DFT results

Compound  Symmetry  Case  Functional  Remark  Result  lab value
hexagonal Co1 In1 O3  P63/mmc  Co-site Zn (Zn_Co), 1 out of 6  PBE  -  lattice constant a 3.350 Å; lattice constant c 11.95 Å; mean distance from the doped site to its 5 nearest neighbours 2.067 Å; change in volume per atom 1.468 %  -
monoclinic C5 W6  C2/m  -  PBEsol  -  lattice constant a 5.263 Å; lattice constant b 9.115 Å; lattice constant c 5.241 Å; density 16.29 g/cm³; mean distance to the nearest neighbour 2.139 Å; β of the conventional cell 109.4 °  -
1T-NbSe2  -  -  PBE+D3(BJ)  -  lattice constant a 3.425 Å; lattice constant c 6.100 Å; density 6.722 g/cm³; mean distance to the nearest neighbour 2.596 Å; mean spacing of the layers 6.100 Å  a = 3.53, c = 6.29 Å (1T); NbSe2 (P63/mmc): density 6.28 g/cm³
rhombohedral Bi1 Li1 O6 Sn2  R3  -  PBE  -  lattice constant a 5.467 Å; lattice constant c 16.34 Å  -
cubic Te1 Zn1  F-43m  Zn-site Al (Al_Zn), 1 out of 16  PBE  -  lattice constant a 6.211 Å; mean distance from the doped site to its 4 nearest neighbours 2.689 Å; change in volume per atom 1.444 %  -
trigonal Ir1 Ru4  P-3m1  Ru-site Mn (Mn_Ru) (site 3 of 4), 12.5% Mn doping  PBE  -  lattice constant a 2.715 Å; lattice constant c 21.39 Å; mean distance from the doped site to its 12 nearest neighbours 2.626 Å; change in volume per atom -1.879 %  -
trigonal Ga1 In2 P3  P3m1  -  r2SCAN  -  lattice constant a 4.069 Å; lattice constant c 9.995 Å  -
rhombohedral Bi2 Ge1 Se2 Te2  R3m  Se-site I (I_Se) (next to 6 Bi), 1 out of 8  rev-vdW-DF2  -  lattice constant a 4.272 Å; lattice constant c 40.42 Å; mean distance from the doped site to its 6 nearest neighbours 3.302 Å; change in volume per atom 1.924 %  -
monoclinic Hf1 Si8 Ti2 Zr1  Cm  -  r2SCAN  -  lattice constant a 7.197 Å; lattice constant b 7.216 Å; lattice constant c 7.312 Å  -
Ti3Se4  P63/m  S substituting for Se (4-fold site), 1 in 16  PBEsol  -  lattice constant a 9.762 Å; lattice constant c 3.495 Å; mean distance from the doped site to its 4 nearest neighbours 2.438 Å; change in volume per atom -0.650 %  -
cubic Na2WO4  -  -  PBEsol  -  lattice constant a 9.110 Å  a = 9.13 Å (298 K, time-of-flight neutron powder diffraction)
orthorhombic Nb1 S2 Se2 W1  Pmm2  -  PBE+D3(BJ)  -  lattice constant a 3.283 Å; lattice constant b 12.29 Å; lattice constant c 5.695 Å  -
InGaPAs  P3m1  -  PBE  -  lattice constant a 4.129 Å; lattice constant c 6.797 Å; density 4.806 g/cm³; mean distance to the nearest neighbour 2.465 Å; shortest distance between two atoms 2.394 Å  -
tetragonal Al2 B1 La1 Ru2  P4/mmm  B-site C (C_B), 25% C doping  r2SCAN  -  lattice constant a 4.194 Å; lattice constant c 5.688 Å; mean distance from the doped site to its 4 nearest neighbours 2.045 Å; change in volume per atom -0.750 %  -
L10 NiFe  -  -  PBEsol  -  lattice constant a 2.474 Å; lattice constant c 3.525 Å; density 8.817 g/cm³; mean distance to the nearest neighbour 2.474 Å; shortest distance between two atoms 2.474 Å  a = 2.533, c = 3.582 Å (tetrataenite, X-ray diffraction); NiFe (tetrataenite, P4/mmm): density 8.28 g/cm³
monoclinic Ge3 N8 Si3  Pm  -  PBEsol  -  lattice constant a 7.855 Å; lattice constant b 3.006 Å; lattice constant c 7.858 Å; β of the conventional cell 119.6 °  -
SnPtS4  C2/m  -  rev-vdW-DF2  -  lattice constant a 12.69 Å; lattice constant b 3.629 Å; lattice constant c 6.282 Å; density 5.803 g/cm³; mean distance to the nearest neighbour 2.437 Å; β of the conventional cell 119.0 °  -
orthorhombic B2 Co1 Fe3  Fmm2  -  PBE  -  lattice constant a 4.211 Å; lattice constant b 7.085 Å; lattice constant c 7.147 Å; density 7.727 g/cm³; mean distance to the nearest neighbour 2.136 Å; shortest distance between two atoms 2.106 Å  -
rock-salt CrN  -  Cr-site Mo (Mo_Cr), 1 out of 16  PBEsol  not the ground state  lattice constant a 4.076 Å; mean distance from the doped site to its 6 nearest neighbours 2.099 Å; change in volume per atom 1.114 %  -
orthorhombic Ag1 Au1 Hg2  Pmm2  Au-site Pd (Pd_Au), -1.5% biaxial strain in the (001) plane (indexed on the ordered cell), 25% Pd doping  PBEsol  -  lattice constant a 3.012 Å; lattice constant b 4.671 Å; lattice constant c 5.223 Å; mean distance from the doped site to its 12 nearest neighbours 2.939 Å; change in volume per atom -1.710 %  -
monoclinic C3 Ge2 Si4 Sn1  Cm  -  PBE  -  lattice constant a 12.98 Å; lattice constant b 3.194 Å; lattice constant c 9.274 Å; β of the conventional cell 126.0 °  -
cubic Fe  Fm-3m  -  PBEsol  doubtful  lattice constant a 3.404 Å; density 9.400 g/cm³; mean distance to the nearest neighbour 2.407 Å; shortest distance between two atoms 2.407 Å  a = 3.59 Å (fcc, metastable fcc phase); Fe (cubic): density 7.87 g/cm³
trigonal C2 Si1 Sn1  P3m1  -  PBE  -  lattice constant a 3.349 Å; lattice constant c 16.51 Å  -
tetragonal Ag1 F1 Se1 Sr1  P4/nmm  Se-site As (As_Se), 25% As doping  PBE  -  lattice constant a 4.200 Å; lattice constant c 9.422 Å; mean distance from the doped site to its 4 nearest neighbours 2.674 Å; change in volume per atom 0.501 %  -
1T-SnSe2  P-3m1  -  PBE+D3(BJ)  -  lattice constant a 3.840 Å; lattice constant c 5.988 Å; density 6.008 g/cm³; mean distance to the nearest neighbour 2.730 Å; mean spacing of the layers 5.988 Å  a = 3.811, c = 6.137 Å (powder X-ray diffraction), density 6.01 g/cm³ (trigonal)
trigonal S3 Se1 Sn1 Zr1  P3m1  S-site P (P_S) (site 2 of 3), 1 out of 12  r²SCAN+D3(BJ)  -  lattice constant a 3.691 Å; lattice constant c 12.05 Å; mean distance from the doped site to its 3 nearest neighbours 2.579 Å; change in volume per atom 0.236 %  -
tetragonal As3 Rb1 Zn4  P4/mmm  Rb-site Sr (Sr_Rb), 1 out of 4  PBE  -  lattice constant a 4.250 Å; lattice constant c 10.03 Å; mean distance from the doped site to its 20 nearest neighbours 3.909 Å; change in volume per atom -2.948 %  -
hexagonal C1 N2 Ti1 W2  P-6m2  -  PBEsol  -  lattice constant a 2.866 Å; lattice constant c 8.368 Å; density 12.71 g/cm³; mean distance to the nearest neighbour 2.153 Å; shortest distance between two atoms 2.143 Å  -
Ta3Nb3CN5  P4mm  Se substituting for N (site 4 of 5), 20% Se  PBEsol  -  lattice constant a 3.076 Å; lattice constant c 15.23 Å; mean distance from the doped site to its 6 nearest neighbours 2.705 Å; change in volume per atom 13.36 %  -
Mo2CuAl5  P4/mmm  V substituting for Mo (next to 8 Al and 4 Cu), 12.5% V  PBE  -  lattice constant a 3.772 Å; lattice constant c 8.288 Å; mean distance from the doped site to its 12 nearest neighbours 2.686 Å; change in volume per atom -0.318 %  -
triclinic Se5 Te1  P1  Se-site Br (Br_Se) (site 5 of 5), 4% Br doping  PBEsol  -  lattice constant a 4.087 Å; lattice constant b 6.646 Å; lattice constant c 6.654 Å; mean distance from the doped site to its 2 nearest neighbours 2.818 Å; change in volume per atom 0.555 %  -
Ca3SiO  Pm-3m  -  PBE  -  lattice constant a 4.713 Å; density 2.606 g/cm³; mean distance to the nearest neighbour 2.552 Å; mean distance from Si to its 12 nearest neighbours 3.333 Å  -